First-principles data

| Crystal | Symmetry | Case | experiment | Method | Remark | ω_max(Γ) [cm⁻¹] |
|---|---|---|---|---|---|---|
| CaGa2 | Fd-3m | - | - | r2SCAN | without LO-TO splitting | 217 |
| HfZrWC | P-6m2 | - | - | MACE-MPA-0 (machine-learned potential) | without LO-TO splitting | 446 |
| GeSi4C5 | I-4 | - | - | SevenNet-l3i5 (machine-learned potential) | without LO-TO splitting | 750 |
| TiV | Pm-3m | - | - | MEAM (force field) | without LO-TO splitting | 396 |
| cuprite-type silver oxide | - | - | highest zone-centre phonon 540 cm⁻¹ (powder, 300 K, far-infrared absorption) | WC | without LO-TO splitting | 565 |
| SiGe | P3m1 | - | Si0.5Ge0.5 (diamond-type random alloy, Fd-3m): highest zone-centre phonon 490 cm⁻¹ (film, 300 K, Raman scattering) | PBE | without LO-TO splitting | 466 |
| Na2PtO2 | Immm | +2.4% biaxial strain in the (001) plane | - | LDA | without LO-TO splitting | 562 |
| Ga2PAs | P-4m2 | -0.5% biaxial strain in the (100) plane | - | r2SCAN | without LO-TO splitting | 369 |
| NbRuCoAl | P4mm | +2% uniaxial strain along [001] | - | PBE | without LO-TO splitting | 348 |
| Ca3LaPb8 | P-4m2 | - | - | PET-OMat-S (machine-learned potential) | without LO-TO splitting | 125 |
| H2CdGeO4 | Pm | - | - | SevenNet-l3i5 (machine-learned potential) | without LO-TO splitting | 2739 |
| t-selenium | - | - | highest zone-centre phonon 237 cm⁻¹ (trigonal, A1 mode, Raman scattering) | PBEsol+D3 | without LO-TO splitting | 200 |
| boron arsenide | P63mc | on the lattice of BP | unstrained BAs (zinc blende, F-43m): highest zone-centre phonon 698 cm⁻¹ (single crystal, 294 K, Raman spectroscopy) | GFN1-xTB (tight binding) | without LO-TO splitting | 795 |
| CsRe2P2 | I4/mmm | - | - | PBEsol | without LO-TO splitting | 399 |
| Sn3SSe2 | Immm | - | - | PBEsol | without LO-TO splitting | 181 |
| Li3Cl2F | I4/mmm | - | - | SevenNet-0+D3(BJ) (machine-learned potential) | without LO-TO splitting | 485 |